CsRh2Ge2 (No. 139); r²SCAN+rVV10; D_calc: 6.56 g cm⁻³; energy relative to competing phases: 36 meV atom⁻¹; cohesive energy (E_coh): 4.56 eV/atom; electronic DOS g(EF): 0.51 per eV per atom
Nb6Mo2C7 (P4332); DFT (r2SCAN); magnetization M: 0.0 μB/atom
TaNbC2 (P63/mmc); DFT (r2SCAN); intrinsic resistivity at 300 K: 43 μΩ cm
KNaLi12S7 (No. 174); r²SCAN+rVV10; volume per atom: 16 Å³ per atom
Mg2Mo3O8 (P63mc); r²SCAN with independent particles and HSE06's gap, at 589 nm; birefringence at 589 nm (if below the direct band gap): 0.683; n at 589 nm (for ħω < direct Eg): 2.66
zinc-blende ZnPo; r²SCAN+rVV10; volume per atom: 31 Å³ per atom; vs expt.: volume 31.39 Å³/atom (diffraction)
Na8Ni3Ga4 (P-3m1); r²SCAN+rVV10, for the best-conducting or the mean polarisation; energy of the first plasmon for the polarisation of highest conductivity or averaged over polarisations: 10.00 eV
RbHIBr (No. 46); r²SCAN+rVV10; E_f: -1.0 eV/atom